With DFT (r2SCAN), we obtain for LiYF4 (space group I41/a) a volume of 11.9 Å³/atom. When it is measured, the volume is 11.93 Å³/atom (diffraction).

Calculations on delafossite silver indium oxide (using the r²SCAN-relaxed structure) with HSE06 with spin-orbit coupling yield a calculated least direct gap of 2.50 eV. Experiment gives it a smallest direct gap of 3.0 eV (3-layer polytype, powder, diffuse reflectance).

With revPBE+D3, we obtain for MnPS3 (space group C2/m) (remark: D3 may have made this false) a lattice constant a of 5.909 Å, a lattice constant b of 10.262 Å, a lattice constant c of 6.453 Å and a cell angle β of 107.51 degrees. When it is measured, a = 6.077, b = 10.524, c = 6.796 Å (on the paper's own axes).

Calculations on lanthanum tetraboride (LaB₄) (space group P4/mbm) with revTPSS yield an energy of formation of -0.61 eV/atom.

With DFT (r2SCAN), we obtain for Y3Ga5O12 (space group Ia-3d) a cohesive energy of 5.82 eV per atom.

With DFT (PBEsol), we obtain for bismuth tungsten oxide (Bi₂WO₆) (space group Pca2₁) a lattice constant a of 5.451 Å, a lattice constant b of 16.515 Å and a lattice constant c of 5.455 Å. As measured, it has a = 5.42 Å (russellite, on the paper's own axes).

Calculations on BaMnF4 (space group Cmc21) with vdW-DF2, Reuss's bound, as under hydrostatic pressure yield a bulk modulus of 49 GPa.

With DFT (r2SCAN), we obtain for AsSeI (space group P2₁/c) an energy of formation of -0.19 eV/atom.

Calculations on tetragonal barium dicarbide with r2SCANh yield a lattice constant a of 4.375 Å and a lattice constant c of 7.234 Å. In experiments on BaC2 (I4/mmm), a = 4.39, c = 7.04 Å (tetragonal CaC2 type).

With r2SCAN+D4, we obtain for Rh (space group Fm-3m) a volume of 13.6 Å³/atom. In experiments on Rh (Fm-3m), the volume is 13.75 Å³/atom (diffraction).

With vdW-DF2, we obtain for K3SbS4 (space group Cmc21) a volume of 30.8 Å³/atom. In experiments on it, the volume is 29.12 Å³/atom (diffraction).

Calculations on rutile-type manganous fluoride with vdW-DF3-opt2 (remark: without LO-TO splitting) yield a top optical phonon of 453 cm-1. When it is measured, the highest zone-centre phonon is 480.5 cm⁻¹ (rutile, antiferromagnetic, 5 K, Raman scattering).